Computed values

At the AM05 level, Cs2CdSn3Se8 [P212121] shows a volume of 37 Å³ per atom. Experimentally, it has a volume of 33.44 Å³/atom (293 K, diffraction).
At the vdW-DF2 level, Ba2CuTeO6 [C2/m] (remark: it relaxed far from the starting structure) shows a formation energy of -2.0 eV per atom.
According to vdW-DF-cx, eitelite Na2Mg(CO3)2 has a volume of 11 Å³ per atom. When Na2Mg(CO3)2 (R-3) is measured, the volume is 10.54 Å³/atom (diffraction).
At the rVV10 level, Ba4Ga4SnSe12 [P-421c] shows a formation energy of -1.2 eV per atom.
At the r²SCAN+D4 level, C40 TaSi2 [P6422] shows a net magnetic moment of 0.0 μB per atom.
According to PBE+D3, alpha-MnMoO4 [C2/m] (remark: D3 may have made this false; in its own antiferromagnetic order) has a net magnetic moment of 0.0 μB per atom.
According to RPBE, rock-salt AgCl [Fm-3m] has an isotropic shear modulus of 3.95 GPa, an isotropic Young's modulus of 11.3 GPa, an isotropic Poisson's ratio of 0.436, an elastic constant C11 of 31.8 GPa, an elastic constant C12 of 28.6 GPa and an elastic constant C13 of 28.6 GPa. In experiments on it, the shear modulus is 8.1 GPa (rocksalt), the Young's modulus is 20 GPa, the Poisson's ratio is 0.414 (isotropic average of measured elastic constants), the C11 is 59.85 GPa (NaCl type, single crystal, 300 K, adiabatic) and the C12 is 36.4 GPa (rock-salt, single crystal, 300 K).
At the LDA level, BaSm2Ti4O12 [Pm] shows a formation energy of -3.6 eV per atom.
At the OFR2 level, CaF2 [Fm-3m] shows a computed band gap of 7.3 eV. Experimentally, it has a band gap of 12.2 eV (fluorite, low temperature).
At the BLYP level, hexagonal ZnS shows a formation energy of -0.9 eV per atom. Experimentally, ZnS (zincblende, F-43m) has a formation enthalpy of -206 kJ/mol, or -1.068 eV/atom (298.15 K).
At the revPBE+D3 level, beta-Ge3N4 [P63/m] shows a volume of 12 Å³ per atom.
According to revTPSS, NdIr2 [Fd-3m] has a lattice constant a of 7.594 Å. Experiment gives NdIr2 (Fd-3m) a = 7.605 Å (C15 Cu2Mg type).
At the PBEsol level, LuNiSi3 [Cmmm] shows a lattice constant a of 3.859 Å, a lattice constant b of 20.715 Å and a lattice constant c of 3.851 Å.
At the r²SCAN, Reuss's bound, as under hydrostatic pressure level, BaMnF4 [Cmc21] shows a bulk modulus of 54 GPa.
According to BEEF-vdW, Ba2GdInSe5 [Cmc21] (remark: in its own antiferromagnetic order) has a net magnetic moment of 0.0 μB per atom.
According to LDA, alpha-Li2O has a bulk modulus of 94 GPa. As measured, Li2O (Fm-3m) has a bulk modulus of 82 GPa (300 K, from elastic constants by inelastic neutron scattering).